Simulation summary

Within GGA-PBE, BST50 (space group Fm-3m) is found to have a mean atomic volume of 12.6 Å³ per atom. Ni (space group Fm-3m) was studied in r²SCAN, where its mean atomic volume equals 10.5 Å³ per atom. Measurements on it find a volume of 10.94 Å³/atom (diffraction). Within GGA-PBEsol, Cs2Pb2Br3I3 (space group Pmmm) (at a pressure of 0.5 GPa) is found to have a unit-cell parameter a of 5.801 angstrom, a b lattice parameter of 6.029 angstrom, a unit cell dimension c of 12.46 angstrom, a density of 4.956 g/cm3, an average nearest-neighbor distance of 3.217 angstrom and a distance from cesium to the closest atom in its first coordination shell of 4.165 angstrom. Within MACE-MPA-0 (machine-learned potential), TiSnSi2O8 (space group Immm) is found to have a mean atomic volume of 9.7 Å³ per atom. Within revTPSS, cubic perovskite CsCaBr3 (space group Pm-3m) is found to have a mean atomic volume of 37.7 Å³ per atom. Within MACE-MPA-0 (machine-learned potential), Mn3Ni2AgP3 (space group Amm2) (under biaxial strain of -1.6% in the (001) plane) is found to have a mean atomic volume of 12.7 Å³ per atom. Within PET-OMat-S (machine-learned potential), MgIrSb2 (space group R3m) is found to have a C11 of 29.46 GPa, a C12 of 106.7 GPa, a C13 of 45.09 GPa, a C33 of 51.16 GPa and a C44 of -48.73 GPa. Cd2ZnTe3 (space group Cmc2_1) (under biaxial strain of +2% in the (010) plane) was studied in bond-order (force field), where its mean atomic volume equals 32.4 Å³ per atom. Within PBE+U, BaEuHg2S4 (space group Pmc2_1) is found to have a formation enthalpy of -1.38 eV atom⁻¹. Within MACE-MPA-0 (machine-learned potential), Ni2GeSi (space group P2_1/c) is found to have a mean atomic volume of 12.9 Å³ per atom. lonsdaleite (C) (space group P63/mmc) (+1% biaxial strain in the (0001) plane) was studied in GGA-PBE, where its mean atomic volume equals 5.8 Å³ per atom. Experimentally, unstrained C (P63/mmc) has a volume of 5.56 Å³/atom (diffraction). Within GGA-PBE, SrCa2F6 (space group I4/mmm) (-2% biaxial strain in the (001) plane) (remark: without LO-TO splitting) is found to have a top zone-centre optical mode of 403 cm^-1. In2GaSb3 (space group P3m1) was studied in r²SCAN, where its density equals 5.551 g/cm3, its average nearest-neighbor distance equals 2.754 angstrom, its unit-cell parameter a equals 4.541 angstrom, its unit cell dimension c equals 22.27 angstrom and its average distance from the Sb site to its 4 nearest neighbors equals 2.783 angstrom. FeCoPt (space group P3m1) was studied in MACE-MPA-0 (machine-learned potential), where its formation enthalpy equals -0.01 eV atom⁻¹. Within GGA-PBE, FeNi4 (space group C2/m) (+1.6% [100] uniaxial strain) is found to have a d_max from Fe to its first coordination shell of 2.530 angstrom and an average transverse strain of -0.380 %. Cs3TaNb2O9 (space group Cmmm) was studied in GGA-PBEsol, where its electron effective mass equals 0.39 m_0. Within vdW-DF-cx, TiIn3O6 (space group R3) is found to have a magnetic moment per atom of 0.00 Bohr magnetons per atom. MoWAl2N4 (space group P3m1) (+0.75% [0001] uniaxial strain) was studied in GGA-PBE, where its density of states within about 0.4 eV of the Fermi energy equals 0.580 states/eV per atom. Within GGA-PBEsol, AgBC (space group P6_3/mmc) is found to have a density of states within about 0.2 eV of the Fermi energy of 0.146 states/eV per atom. Within GGA-PBEsol, BaEuTi2O6 (space group P4/mmm) (remark: doubtful) is found to have a density of states within about 0.2 eV of the Fermi energy of 0.639 states/eV per atom and a spin polarisation of the electronic states near the Fermi level of 72.27 %. Within PBE+D3, Mg10TlGa (space group C2) is found to have a density of states within about 0.4 eV of the Fermi energy of 0.395 states/eV per atom. CsKH2 (space group R-3m) was studied in revTPSS, where its calculated min. direct gap equals 3.030 eV. Ga8P3NAs4 (space group R3m) was studied in GGA-PBEsol (remark: without LO-TO splitting), where its top zone-centre optical mode equals 428 cm^-1. TaNBr (space group P3m1) (at 1.5 GPa) was studied in GGA-PBEsol, where its calculated band gap Eg equals 0.00 eV. Within MACE-MPA-0 (machine-learned potential), iron(III) niobate (space group Cmmm) (remark: not the ground state) is found to have a Voigt–Reuss–Hill shear modulus of 85.91 GPa, an E_Hill of 225.0 GPa, a Poisson's ratio νH in the Hill approximation of 0.310, a speed of sound (longitudinal, polycrystalline) of 7.816 km/s, a transverse sound velocity vt of the polycrystalline aggregate of 4.104 km/s and a Debye temperature (elastic) of 604.6 K. Within HSE06@PBE, NaAgClBr (space group R3m) (under biaxial strain of -1.5% in the (0001) plane) is found to have a calculated min. direct gap of 3.729 eV. Within r²SCAN, Nb3Cu (space group Pm-3m) is found to have a density of 8.613 g/cm3, an average nearest-neighbor distance of 2.857 angstrom, a unit-cell parameter a of 4.041 angstrom and an average distance from the Nb site to its 12 nearest neighbors of 2.857 angstrom. Hf2TiN3 (space group P-3m1) ((0001) in-plane biaxial strain of -4.5%, no out-of-plane cell relaxation) was studied in GGA-PBEsol, where its average nearest-neighbor distance equals 2.124 angstrom, its distance from hafnium to the closest atom in its first coordination shell equals 2.163 angstrom and its d_max from Hf to its first coordination shell equals 2.175 angstrom. 3C-silicon carbide (space group F-43m) (under biaxial strain of -1% in the (111) plane) was studied in rSCAN, where its mean atomic volume equals 10.1 Å³ per atom. Experimentally, unstrained SiC (F-43m) has a volume of 10.35 Å³/atom (diffraction). Within GGA-PBE, a sheet of Sn3V2O8 (+1.2% biaxial strain in its plane) is found to have an average nearest-neighbor distance of 1.823 angstrom, a height difference Δz between the highest and lowest atoms of 4.914 angstrom, a distance from oxygen to the closest atom in its first coordination shell of 1.713 angstrom and a d_max from O to its first coordination shell of 1.767 angstrom. HfTa4C5 (space group C2/m) (-1.6% uniaxial strain along [010]) was studied in PET-MAD-S 1.6 (machine-learned potential), where its energy relative to the unstrained structure equals 2.877 meV per atom and its uniaxial stress σ (positive in tension) equals -4.932 GPa. Within PBE+D3(BJ), In4S3Te3 (space group Cm) (-3% biaxial strain in the (100) plane) is found to have an energy relative to the unstrained structure of 13.66 meV per atom and a ⟨σ∥⟩ (tension positive) of -2.731 GPa.